orthorhombic RuIrW2 in Cmmm, No. 65
functional: r²SCAN
density: 18.53 g/cm^3
mean nearest-neighbour (NN) spacing: 2.750 Å
a-axis lattice constant: 5.541 Å
b-axis length: 7.724 Å
length of lattice vector c: 2.768 Å
⟨d⟩ from the Ru site to its 12 NNs: 2.756 Å

tetragonal lithium gallium sulfide in I-42d, No. 122
functional: r²SCAN
density: 2.926 g/cm^3
mean nearest-neighbour (NN) spacing: 2.319 Å
a-axis lattice constant: 5.577 Å
length of lattice vector c: 10.28 Å
⟨d⟩ from the Li site to its 4 NNs: 2.428 Å
measured: LiGaS2 (Pna21): density 2.94 g/cm³ (calculated X-ray density)

RhAlCu4 in P4/mmm
functional: r²SCAN
density: 8.682 g/cm^3
mean nearest-neighbour (NN) spacing: 2.493 Å
a-axis lattice constant: 2.974 Å
length of lattice vector c: 8.304 Å
⟨d⟩ from the Al site to its 12 NNs: 2.625 Å

orthorhombic aluminum orthophosphate in Cmmm, No. 65
functional: r²SCAN
density: 4.217 g/cm^3
mean nearest-neighbour (NN) spacing: 1.717 Å
a-axis lattice constant: 5.776 Å
b-axis length: 6.195 Å
length of lattice vector c: 2.684 Å
⟨d⟩ from the P site to its 6 NNs: 1.721 Å
measured: AlPO4 (berlinite, P3121): density 2.62 g/cm³ (298 K)

monoclinic Ga2InAlP3As in Cm, No. 8
functional: HSE06
density: 4.190 g/cm^3
mean nearest-neighbour (NN) spacing: 2.400 Å
a-axis lattice constant: 7.947 Å
b-axis length: 7.958 Å
length of lattice vector c: 6.881 Å
lattice angle β of the conventional cell: 125.1 °

tetragonal tin(IV) sulfide in I-42d, No. 122
functional: r²SCAN
density: 3.515 g/cm^3
mean nearest-neighbour (NN) spacing: 2.409 Å
a-axis lattice constant: 5.900 Å
length of lattice vector c: 9.925 Å
⟨d⟩ from the Sn site to its 4 NNs: 2.409 Å
measured: SnS2 (berndtite, P-3m1): density 4.5 g/cm³ (synthetic)

triclinic ordered Au5Sn0.5Ge0.5 in P-1, No. 2
functional: PBEsol
density: 17.03 g/cm^3
mean nearest-neighbour (NN) spacing: 2.868 Å
avg. distance from Ge to its 12 NNs: 2.908 Å
avg. distance from Sn to its 12 NNs: 2.933 Å

orthorhombic HfGe in Pnma, No. 62
functional: r²SCAN
density: 11.48 g/cm^3
mean nearest-neighbour (NN) spacing: 2.683 Å
a-axis lattice constant: 6.957 Å
b-axis length: 3.921 Å
length of lattice vector c: 5.326 Å
⟨d⟩ from the Hf site to its 7 NNs: 2.800 Å
measured: a = 7.066 Å (polycrystal, powder X-ray diffraction, on the paper's own axes)

rhombohedral Ga2Mg2O5 in R3m, No. 160
functional: r²SCAN
density: 4.550 g/cm^3
mean nearest-neighbour (NN) spacing: 1.945 Å
a-axis lattice constant: 3.207 Å
length of lattice vector c: 32.95 Å
⟨d⟩ from the Mg site to its 4 NNs: 1.952 Å

cubic AuSr3N in Pm-3m, No. 221
functional: r²SCAN
density: 5.726 g/cm^3
mean nearest-neighbour (NN) spacing: 2.794 Å
a-axis lattice constant: 5.160 Å
⟨d⟩ from the Sr site to its 2 NNs: 2.580 Å

orthorhombic Zn2Pt4Sc2PrLa in C222, No. 21
functional: PBEsol
density: 10.63 g/cm^3
mean nearest-neighbour (NN) spacing: 2.755 Å
a-axis lattice constant: 5.693 Å
b-axis length: 12.34 Å
length of lattice vector c: 5.696 Å
avg. distance from La to its 8 NNs: 3.148 Å

tetragonal RhMo in P4/mmm, No. 123
functional: r²SCAN
density: 11.39 g/cm^3
mean nearest-neighbour (NN) spacing: 2.727 Å
a-axis lattice constant: 2.727 Å
length of lattice vector c: 3.896 Å
⟨d⟩ from the Rh site to its 12 NNs: 2.737 Å

orthorhombic Sn2Cu in Pnnm, No. 58
functional: r²SCAN
density: 7.470 g/cm^3
mean nearest-neighbour (NN) spacing: 2.608 Å
a-axis lattice constant: 5.335 Å
b-axis length: 6.796 Å
length of lattice vector c: 3.690 Å
⟨d⟩ from the Cu site to its 6 NNs: 2.631 Å

orthorhombic InMn2Hf3 in Cmmm, No. 65
functional: r²SCAN
remark: doubtful: a missing or small moment may come from starting with too little spin, or none
density: 11.98 g/cm^3
mean nearest-neighbour (NN) spacing: 2.717 Å
a-axis lattice constant: 4.722 Å
b-axis length: 13.54 Å
length of lattice vector c: 3.294 Å
⟨d⟩ from the Mn site to its 12 NNs: 2.956 Å

tetragonal CuAg2W in P4/mmm, No. 123
functional: r²SCAN
density: 12.56 g/cm^3
mean nearest-neighbour (NN) spacing: 2.717 Å
a-axis lattice constant: 2.717 Å
length of lattice vector c: 8.296 Å
⟨d⟩ from the Ag site to its 12 NNs: 2.792 Å

NbNiAl2 in Pmmn
functional: r²SCAN
density: 5.870 g/cm^3
mean nearest-neighbour (NN) spacing: 2.520 Å
a-axis lattice constant: 3.971 Å
b-axis length: 5.321 Å
length of lattice vector c: 5.504 Å
⟨d⟩ from the Al site to its 12 NNs: 2.767 Å

orthorhombic GaIn3P3As in Pmm2, No. 25
functional: r²SCAN
density: 4.852 g/cm^3
mean nearest-neighbour (NN) spacing: 2.482 Å
a-axis lattice constant: 4.120 Å
b-axis length: 8.272 Å
length of lattice vector c: 5.844 Å
⟨d⟩ from the As site to its 4 NNs: 2.607 Å

monoclinic In2ZnSeS3 in Cm, No. 8
functional: r²SCAN
density: 4.437 g/cm^3
mean nearest-neighbour (NN) spacing: 2.399 Å
a-axis lattice constant: 7.933 Å
b-axis length: 8.040 Å
length of lattice vector c: 6.753 Å
lattice angle β of the conventional cell: 125.2 °

tetragonal InFe8 in I4/mmm, No. 139
functional: r²SCAN
density: 8.097 g/cm^3
mean nearest-neighbour (NN) spacing: 2.451 Å
a-axis lattice constant: 8.776 Å
length of lattice vector c: 2.991 Å
⟨d⟩ from the In site to its 8 NNs: 2.663 Å

In3Ga5Sb8 in I-4m2
functional: r²SCAN
density: 5.538 g/cm^3
mean nearest-neighbour (NN) spacing: 2.700 Å
a-axis lattice constant: 8.894 Å
length of lattice vector c: 12.64 Å
avg. distance from In to its 4 NNs: 2.802 Å
avg. distance from Ga to its 4 NNs: 2.685 Å

orthorhombic In9MoNb2 in Fmmm, No. 69
functional: r²SCAN
density: 8.851 g/cm^3
mean nearest-neighbour (NN) spacing: 2.948 Å
a-axis lattice constant: 5.914 Å
b-axis length: 9.411 Å
length of lattice vector c: 17.73 Å
avg. distance from Mo to its 12 NNs: 3.078 Å

orthorhombic Mo9Ti2Ta in Immm, No. 71
functional: r²SCAN
density: 10.02 g/cm^3
mean nearest-neighbour (NN) spacing: 2.724 Å
a-axis lattice constant: 4.467 Å
b-axis length: 6.317 Å
length of lattice vector c: 13.39 Å
avg. distance from Ta to its 8 NNs: 2.741 Å

cubic boron nitride in Fm-3m, No. 225
functional: HSE06
density: 3.953 g/cm^3
mean nearest-neighbour (NN) spacing: 1.734 Å
a-axis lattice constant: 3.468 Å
⟨d⟩ from the B site to its 6 NNs: 1.734 Å
measured: BN (cubic (c-BN), F-43m): density 3.49 g/cm³

orthorhombic Pt2V in Cmcm, No. 63
functional: r²SCAN
density: 16.87 g/cm^3
mean nearest-neighbour (NN) spacing: 2.668 Å
a-axis lattice constant: 8.244 Å
b-axis length: 4.727 Å
length of lattice vector c: 4.457 Å
⟨d⟩ from the V site to its 10 NNs: 2.711 Å